Computed values

ZnCl2 (I-42d, no. 122) by DFT-PBE → incompressibility 7 GPa; vs measured: ZnCl2 (distorted CdI2 type): bulk modulus = 45 GPa (high-pressure form)
cubic LaAlO3, uniaxial strain ε = +3% along [111] by PET-OMAD-S (machine-learned potential) → strain-induced change in total energy 9.515 meV atom⁻¹, uniaxial normal stress (compression negative) 8.727 GPa
Ba2TiSnO6 (P4mm, no. 99), biaxially strained by -2% in the (001) plane by rigid-ion Morse (force field) (remark: doubtful) → strain-induced change in total energy 9.400 meV atom⁻¹, avg. in-plane stress (+ = tension) -5.817 GPa
ordered Sn0.1Si0.9 (I-4m2, no. 119) by SevenNet-l3i5 (machine-learned potential) → elastic stiffness constant C44 45.86 GPa, ν (Hill average) 0.280, calculated Vickers hardness (empirical relation) 6.109 GPa, longitudinal wave speed cL in a polycrystal 6.838 km/s, speed of sound (shear waves, polycrystal) 3.779 km/s, elastic-constant Debye temperature TD 448.9 K
Ti3CN2 (Cmmm, no. 65) by DFT-r2SCAN → formation energy -1.7 eV/atom
LaCo2As2 (I4/mmm, no. 139), +3% biaxial strain in (001), no Poisson relaxation by DFT-PBEsol → average nearest-neighbor distance 2.540 Å, min. As–1NN distance 2.358 Å, longest As bond length in the first coordination shell 2.358 Å
bcc Ta by AM05+SOC → mean density of states in a window of roughly ±0.2 eV centred on EF 1.355 states/eV per atom, mean Fermi speed 5.935 10⁵ m/s
W2MoSi6 (C222, no. 21), biaxially strained by -2% in the (010) plane by DFT-PBEsol → strain-induced change in total energy 18.49 meV atom⁻¹, avg. in-plane stress (+ = tension) -11.36 GPa
ordered CuAl0.5Ga0.5O2 (P-3m1, no. 164), biaxially strained by -2% in the (0001) plane by GW (G₀W₀@PBEsol) → calculated min. direct gap 3.331 eV
PbSb2O6 (P-31m) by rev-vdW-DF2 → volume 16 Å³/atom; vs measured: volume = 14.49 Å³/atom (diffraction)
ScB4P5 (R3m) by GFN1-xTB (tight binding) → volume 13 Å³/atom
ordered Sn0.5Ge0.5Se2 (P21/c, no. 14), uniaxial strain ε = -0.8% along [010] by PW91 (remark: doubtful) → mean density of states in a window of roughly ±0.4 eV centred on EF 0.214 states/eV per atom